| Formula | Space group | System | experiment | Method | Remark | Result |
|---|---|---|---|---|---|---|
| Ag₃AuSb₄Te₄ | P1̄ | P1̄ ordering, 33% unlike pairs | - | r²SCAN | - | DOS within ~0.4 eV of EF 0.279 states/eV per atom |
| SrRuTeO₆ | P3̄1c | - | - | r²SCAN | - | calculated energy band gap 0.52 eV |
| CdAl2O4 | R3m | - | - | PBEsol | doubtful: the cell is unstable against strain in DFT | shear modulus (VRH average) 61.34 GPa; E_Hill 165.3 GPa; C11 283.2 GPa; C12 130.0 GPa; C13 119.1 GPa; C33 326.5 GPa |
| Nb4HgC2As | P-6m2 | - | - | LDA | - | DOS within ~0.2 eV of EF 0.335 states/eV per atom |
| Ti₆MnCo | I4/mmm | - | - | LDA | doubtful: it includes the strain energy of another functional's geometry | formation energy -0.17 eV/atom |
| Cd2SeTe | P3m1 | +4.5% shear strain between [0001] and [11-20] | - | MACE-MPA-0+D3(BJ) (machine-learned potential) | - | E(ε) − E(0) 1.970 meV atom⁻¹; τ 0.432 GPa |
| Pd₄Cu₃Sn₂ | C2/m | (100) in-plane biaxial strain of -2% | - | HISS | - | atomic volume 14.7 Å³ per atom |
| Cs₂NaFeF₆ | Fm3̄m | - | - | HLE17 | - | net magnetization 0.50 Bohr magnetons per atom |
| KFeSe₂ | C2/c | (001) in-plane biaxial strain of -1.5% | - | r²SCAN | - | lattice parameter a 7.237 Å; lattice parameter b 11.59 Å; cell parameter along the c axis 5.680 Å; density 3.842 g/cc; mean nearest-neighbor separation 2.622 Å; shortest K nearest-neighbour distance 3.427 Å |
| Au₅Ag₄Bi | P3m1 | in the Au₅In₄Bi lattice | - | BEEF-vdW | - | DOS within ~0.2 eV of EF 0.412 states/eV per atom |
| Ti₂Mn₂Pd₂AlGe | P4̄m2 | - | - | PBEsol | - | density 8.031 g/cc; mean nearest-neighbor separation 2.570 Å; lattice parameter a 4.225 Å; cell parameter along the c axis 6.001 Å; average distance from the Pd site to its 8 nearest neighbors 2.591 Å |
| B3 BeTe | - | uniaxial [110] strain of +1.2% | - | PBEsol | - | atomic volume 22.2 Å³ per atom |
| IrIn₂ | Fddd | uniaxial [100] strain of -2.25% | - | HSE06 | - | atomic volume 19.8 Å³ per atom |
| BaLa₅S₈ | I4̄ | - | - | PET-OMat-S (machine-learned potential) | - | C44 28.17 GPa; Poisson's ratio νH in the Hill approximation 0.296; isotropic aggregate VP 4.501 km/s; S-wave velocity of the polycrystalline material 2.424 km/s; Debye characteristic temperature from elastic data 276.4 K |
| CoGaAl | P4₂/mmc | - | - | AM05 | - | formation energy -0.38 eV/atom |
| Mg₂SnSiN₄ | I4̄ | - | - | LDA | - | effective mass of electrons 0.27 mₑ |
| Co3NiIn12 | Amm2 | at 1.5 GPa | - | PBEsol | - | atomic volume 19.8 Å³ per atom |
| BaFe₂P₄O₁₄ | C2/c | - | - | DD-r²SCANH | not the ground state | net magnetization 0.48 Bohr magnetons per atom |
| α-tetrathiafulvalene (C6H4S4) | P21/c | at 1.5 GPa | - | rVV10 | - | calculated energy band gap 1.07 eV |
| ordered Sn₀.₇₅Si₀.₂₅ | I4̄2d | - | - | rVV10 | doubtful: it includes the strain energy of another functional's geometry | formation energy 0.22 eV/atom |
| Mg₄InSe₅ | I4/mmm | - | - | PBEsol | - | formation energy -1.08 eV/atom |
| BaCd₃O₄ | Cmmm | - | - | r²SCAN | - | atomic volume 18.0 Å³ per atom |
| PbCO₃ | Pmmn | - | PbCO3 (Pnma): volume = 13.50 Å³/atom (diffraction) | r²SCAN | - | atomic volume 12.4 Å³ per atom |
| Cr2S3Se | P3m1 | - | - | LDA | doubtful: it includes the strain energy of another functional's geometry | formation energy -0.78 eV/atom |
| Au₂Ag₃NiIn₂ | Amm2 | - | - | PBEsol | - | DOS within ~0.2 eV of EF 0.367 states/eV per atom; shear modulus (VRH average) 29.85 GPa; E_Hill 83.10 GPa; Poisson's ratio νH in the Hill approximation 0.392; isotropic aggregate VP 3.686 km/s; S-wave velocity of the polycrystalline material 1.553 km/s |
| Ba₄Hf₃Se₁₀ | I4/mmm | - | - | r²SCAN | - | calculated energy band gap 0.61 eV |
| VZrS₂Se₂ | C2/m | - | - | r²SCAN+rVV10 | - | net magnetization 0.17 Bohr magnetons per atom |
| TiSn2Pt2Se10 | P3m1 | +2.4% uniaxial strain along [1-100] | - | r²SCAN0 | doubtful | calculated energy band gap 0.72 eV |
| MnGeSe4 | C2/m | spins alternating (001) planes | - | r²SCAN+rVV10 | - | atomic volume 22.0 Å³ per atom |
| MgZn6Te7 | R3m | - | - | r²SCAN | - | calculated energy band gap 1.82 eV |
| Pt₃CuAl₄ | Pmmm | - | - | PET-OMat-S (machine-learned potential) | - | lowest ω_opt(Γ) (< 0 if imaginary) 25.00 cm^-1 |
| CuPtI₆ | C2/m | - | - | rev-vdW-DF2 | - | DOS within ~0.2 eV of EF 0.628 states/eV per atom |